DFT (r2SCAN) predicts that ordered Ge1.5Si1.5N4 (P-6) (ε_biax = -3% in the (0001) plane) has a calculated band gap of 3.95 eV.

When In0.5Ga1.5O3 (alloy) is measured, the band gap is 4.55 eV (film). DFT-PBE gives ordered In0.5Ga1.5O3 (R3) a calculated band gap of 1.88 eV.

DFT (LDA) predicts that ordered Mg0.5Zn0.5Br2 (P2/m) has a calculated band gap of 3.04 eV.

r²SCAN+D3(BJ) gives SrPbAsI (Pmm2) a calculated band gap of 0.36 eV.

Experiment gives unstrained PbSnO3 (Fd-3m) a band gap of 2.8 eV (powder, UV-vis diffuse reflectance). DFT (r2SCAN) predicts that lead metastannate (PbSnO3) (Pm-3m) (fixed PbTiO3 cell) has a calculated band gap of 3.51 eV.

DFT-PBE predicts that CdCu3S3Se (Amm2) has a calculated band gap of 0.00 eV.

HSE03 predicts that Li2BiNbO6 (Fm-3m) has a calculated band gap of 2.21 eV.

GW (G₀W₀@PBEsol) predicts that ordered YSc0.5In0.5N2 (P2/m) (ε_biax = -1.5% in the (010) plane) has a calculated band gap of 1.46 eV.

DFT-PBEsol predicts that CuZr (Pm-3m) (ε_biax = +1% in the (111) plane) has a calculated band gap of 0.00 eV.

DFT-PBEsol gives Sr2Ca2As2O (Cmm2) (ε_biax = -1% in the (100) plane) a calculated band gap of 1.05 eV.

DFT-PBE predicts that ordered Sn0.25Si0.75O2 (C2) (biaxially strained by +3% in the (001) plane, cell otherwise fixed) has a calculated band gap of 3.64 eV.

revPBE gives phenacite-type trigermanium tetranitride a calculated band gap of 1.85 eV.